First-principles data

When orthorhombic ZnPdRuBa2 (Imm2) (in the unit cell of Ca2RuPdZn) is calculated with WC, the mean density of states in a window of roughly ±0.2 eV centred on EF is 0.337 states/eV per atom.
When Lu4FeZn3 (P4/mmm) (on the lattice of Sc4FeZn3) is calculated with GGA-PBEsol, the mean density of states in a window of roughly ±0.2 eV centred on EF is 0.758 states/eV per atom, the GH is 49.05 GPa, the E_VRH is 130.6 GPa, the single-crystal elastic constant C11 is 176.3 GPa, the single-crystal elastic constant C12 is 100.9 GPa and the single-crystal elastic constant C13 is 112.1 GPa.
When Ru3Mo3Ni2 (P4mm) is calculated with GGA-PBEsol, the mean density of states in a window of roughly ±0.2 eV centred on EF is 0.776 states/eV per atom, the GH is 131.4 GPa, the E_VRH is 340.8 GPa, the single-crystal elastic constant C11 is 388.4 GPa, the single-crystal elastic constant C12 is 228.3 GPa and the single-crystal elastic constant C13 is 217.5 GPa.
We ran r²SCAN+SOC on tetragonal GaIn2SbAs4 (I-42m) (in the unit cell of In2GaAlAs4) and found that its mean density of states in a window of roughly ±0.2 eV centred on EF is 0.236 states/eV per atom.
We ran BEEF-vdW on rhombohedral Ru4Y3Sb (R-3m) and found that its mean density of states in a window of roughly ±0.2 eV centred on EF is 0.557 states/eV per atom.
We ran r²SCAN on orthorhombic NiHf3O (Cmcm) (in the unit cell of Hf3NiN) and found that its mean density of states in a window of roughly ±0.2 eV centred on EF is 0.628 states/eV per atom, its GH is 85.80 GPa, its E_VRH is 221.4 GPa, its Poisson's ratio (Hill) is 0.290, its aggregate compressional wave velocity VP is 4.709 km/s and its vt (polycrystal) is 2.559 km/s.
We ran LDA on cubic NbC (niobium(IV) carbide) (Fm-3m) (in the unit cell of HfC) and found that its mean density of states in a window of roughly ±0.2 eV centred on EF is 0.401 states/eV per atom, its mean magnitude of the group velocity on the Fermi surface is 7.518 10⁵ m/s, its GH is 172.2 GPa, its E_VRH is 413.1 GPa, its single-crystal elastic constant C11 is 496.1 GPa and its single-crystal elastic constant C12 is 95.57 GPa. Experimentally, unstrained NbC (Fm-3m) has a shear modulus of 198 GPa (room-temperature experiment of Brown et al. 1966) and a Young's modulus of 580 GPa. Experimentally, unstrained NbC (rock salt, Fm-3m) has a C11 of 620 GPa (single crystal) and a C12 of 200 GPa (single crystal).
When Au5Cu3 (I4mm) is calculated with SCAN+rVV10, the mean density of states in a window of roughly ±0.2 eV centred on EF is 0.268 states/eV per atom.
We ran r²SCAN-L on CoNi4 (R-3m) (-1.2% uniaxial strain along [0001]) and found that its mean density of states in a window of roughly ±0.2 eV centred on EF is 1.240 states/eV per atom, its spin polarisation in the vicinity of the Fermi level is -75.48 % and its maximum spin magnetic moment on a single atom is 1.718 μ_B.
We ran rVV10 on rhombohedral In3Se4 (R-3m) (at 3 GPa) and found that its mean density of states in a window of roughly ±0.2 eV centred on EF is 0.183 states/eV per atom.
When tetragonal Bi3Hg4Rb (P4/mmm) is calculated with GGA-PBEsol (remark: doubtful), the mean density of states in a window of roughly ±0.2 eV centred on EF is 0.442 states/eV per atom.
When orthorhombic RuMn3Cr4 (Pmmm) is calculated with LDA, the mean density of states in a window of roughly ±0.2 eV centred on EF is 1.659 states/eV per atom.
When LuMoN2 (R-3m) is calculated with SCAN+rVV10, the mean density of states in a window of roughly ±0.2 eV centred on EF is 0.369 states/eV per atom and the mean magnitude of the group velocity on the Fermi surface is 4.751 10⁵ m/s.
When hexagonal Ag3V (P6_3/mmc) is calculated with GGA-PBEsol, the mean density of states in a window of roughly ±0.2 eV centred on EF is 0.990 states/eV per atom and the maximum spin magnetic moment on a single atom is 2.498 μ_B.
We ran SCAN on monoclinic RhIrSi2 (P2_1/m) (-1% (010) biaxial strain) (remark: doubtful: the average over energy may be far from the value at the Fermi level itself, and can even change the other way) and found that its mean density of states in a window of roughly ±0.2 eV centred on EF is 0.353 states/eV per atom.
We ran r²SCAN on BaIrO2 (Cmcm) (+2% biaxial strain in the (010) plane) and found that its mean density of states in a window of roughly ±0.2 eV centred on EF is 0.424 states/eV per atom, its strain energy per atom is 7.115 meV atom⁻¹ and its ⟨σ∥⟩ (tension positive) is 3.128 GPa.